Computed values

Within DFT-HSE06, silver-site mercury in NaAgC2N2 (space group R-3m) (1 in 4) (remark: doubtful: the k-mesh, or the interpolation on it, may be too coarse) is found to have a calculated widest gap near the Fermi level of 2.919 eV, a net spin moment of the cell of 0.000 μB and a largest spin moment on one atom of 0.000 μB. Within RS-DDH, Zr3GeO8 (space group I-42m) is found to have a calculated widest gap near the Fermi level of 6.177 eV and a calculated gap between filled and empty levels of 6.177 eV. Within DD-r²SCANH, indium-site yttrium in InPS2Se2 (space group P1) (1 in 6) is found to have a calculated widest gap near the Fermi level of 3.309 eV and a calculated gap between filled and empty levels of 3.309 eV. Within DFT-HSE06, a neutral Ca vacancy in CaTiF6 (space group R-3) (32-atom cell) (remark: doubtful: the run may have ended in a false, metastable or unconverged electronic or spin state) is found to have a calculated widest gap near the Fermi level of 4.610 eV, a calculated gap between filled and empty levels of 0.875 eV and a largest spin moment on one atom of 0.281 μB. Within MS-B86bl, tellurium-site phosphorus in MgCd2HgTe4 (space group I-4) (1 in 16) is found to have a calculated widest gap near the Fermi level of 0.945 eV and a calculated gap between filled and empty levels of 0.000 eV. La substituting for Ta in M-type GdTaO4 (space group C2/c) (1 in 4) was studied in HISS, where its calculated widest gap near the Fermi level equals 3.346 eV, its calculated gap between filled and empty levels equals 2.627 eV, its net spin moment of the cell equals 26 μB and its largest spin moment on one atom equals 6.929 μB. trirutile-type NiTa2O6 was studied in DFT-HSE06, where its calculated widest gap near the Fermi level equals 4.292 eV, its calculated gap between filled and empty levels equals 4.292 eV and its largest spin moment on one atom equals 1.735 μB. When it is measured, the ordered moment is 1.93 μB (tri-rutile, for Ni, 2 K, neutron powder diffraction). Lanthanum-site lutetium in LaSc3O6 (space group R3) (1 in 4) was studied in HSEsol, where its calculated widest gap near the Fermi level equals 5.954 eV and its calculated gap between filled and empty levels equals 5.954 eV. Within vdW-DF-cx, β-ZnP2 (space group P21/c) is found to have a calculated widest gap near the Fermi level of 0.773 eV and a calculated gap between filled and empty levels of 0.773 eV. As measured, it has a band gap of 1.6 eV (beta, monoclinic, exciton optical spectroscopy). Cd substituting for Hg (site 2 of 2) in MgHg2Zn3Te6 (space group P3m1) (1 in 8) was studied in r²SCAN+D3(BJ)-ATM, where its calculated widest gap near the Fermi level equals 0.863 eV and its calculated gap between filled and empty levels equals 0.863 eV. Within DD-RSH-CAM, Ta2Ru3Si2 (space group R3m) is found to have a calculated widest gap near the Fermi level of 0.648 eV and a calculated gap between filled and empty levels of 0.648 eV. Within TASK, a sheet of ZrP2O6F2 is found to have a calculated widest gap near the Fermi level of 5.750 eV and a calculated gap between filled and empty levels of 5.750 eV.